Computed values

[HSEsol] Sc2BiO (space group P4/nmm), (001) face, thickness t = 8.3 Å: theoretical band gap = 0.00 eV
[HISS] NiHfAs2 (space group P4/nmm), (100) face, thickness t = 3.8 Å (remark: doubtful: it includes the strain energy of another functional's geometry): surface energy = 1.07 J/m²
[r²SCAN] Mg5ZnN4 (space group Pmmn), substitutional As on the N site (AsN) (6-fold site), substituted fraction x = 1/16 (remark: doubtful): substitution energy = 1.62 eV
[MACE-MPA-0 (machine-learned potential)] IrInO4 (space group P21/c): volume = 12.2 Å³ per atom
[PBEsol] Sc2AgSi2 (space group P4/mbm): lattice constant a = 6.587 Å, lattice constant c = 3.986 Å
[EAM (force field)] Ti3AuAl2 (space group P4/mmm): lowest optical phonon at the zone centre (negative if imaginary) = 50.63 cm⁻¹
[HSEsol] YTlSeTe (space group P-6m2), (11-20) face, thickness t = 6.3 Å (remark: doubtful: it includes the strain energy of another functional's geometry): surface energy = 0.59 J/m²
[r2SCAN+SOC] Ti2VPd (space group Ama2): density of states within about 0.4 eV of the Fermi level = 1.002 states/eV per atom
[GLLB-SC] Zr3S2Se4 (space group C2/m), sheet, 1 layer thick (remark: doubtful): electron effective mass = 0.45 electron masses
[r²SCAN] LaYNiCu (space group F-43m), (110) face, thickness t = 9.8 Å: surface energy = 0.82 J/m²
[HSE06] TiTaO4, (010) film, thickness ≈ 11 Å, indices referred to the ordered cell, S substituted for the outermost O (remark: doubtful): electron affinity = 4.82 eV
[PBEsol] β-TaNO (space group P21/c), substitutional Mg on the Ta site (MgTa), substituted fraction x = 1/8 (remark: doubtful: the cells may be in different spin or electronic states, so their differences needn't come from the stated change): theoretical widest gap near the Fermi level = 0.936 eV, theoretical gap between filled and empty levels = 0.052 eV; vs experiment: undoped TaNO (P21/c): band gap 2.4 eV (powder, diffuse reflectance)
[HISS] Au3Ag4Sn2 (space group C2/m): density of states within about 0.4 eV of the Fermi level = 0.254 states/eV per atom
[GFN1-xTB (tight binding)] CaMgTi4O8 (space group Amm2): bulk modulus = 147 GPa
[r²SCAN] Mg3HfAu4 (space group P4/mmm), substitutional Ag on the Mg site (AgMg) (site 1 of 2), substituted fraction x = 1/12: substitution energy = 1.08 eV
[PBEsol] In7Te10 (space group R32), Cu substituting for In (site 3 of 3), 1 in 14: substitution energy = 0.82 eV
[PBEsol] K3Na3Nb8P5O35 (space group R32), Cl substituting for O (site 6 of 7), 1 in 35: density of states within about 0.4 eV of the Fermi level = 0.169 states/eV per atom
[OFR2] FeAs4 (space group C2/m), (110) surface, 10.5 Å film: density of states within about 0.2 eV of the Fermi level = 0.322 states/eV per atom
[PBEsol] Ba2CN2Br2 (space group C2/m): volume = 25.8 Å³ per atom
[LDA] Fe6CoPt2Ni (space group P4mm), (110) face, thickness t = 7.7 Å: magnetic moment = 2.02 μB per atom
[r²SCAN] InAl3P2Sb2 (space group R3m), (11-20) surface, 10.5 Å film: ionization energy = 5.27 eV
[r²SCAN] iron (space group Fm-3m), (111) face, thickness t = 5.9 Å (remark: doubtful): surface energy = 2.45 J/m²; vs experiment: Fe (δ, Im-3m): mean surface energy 1.91 J/m² (at melting point, in argon, zero creep)
[DD-r2SCANH] calcium metagermanate wollastonite (space group P-1), substitutional Cu on the Ge site (CuGe) (site 2 of 3), substituted fraction x = 1/6 (remark: doubtful): theoretical widest gap near the Fermi level = 4.065 eV
[r2SCAN+D3(BJ)] BiSbTe3 (space group R3m), sheet, 2-layer stack: mean distance to the nearest neighbour = 3.056 Å, height between the outermost atoms = 17.87 Å, mean spacing of the layers = 10.42 Å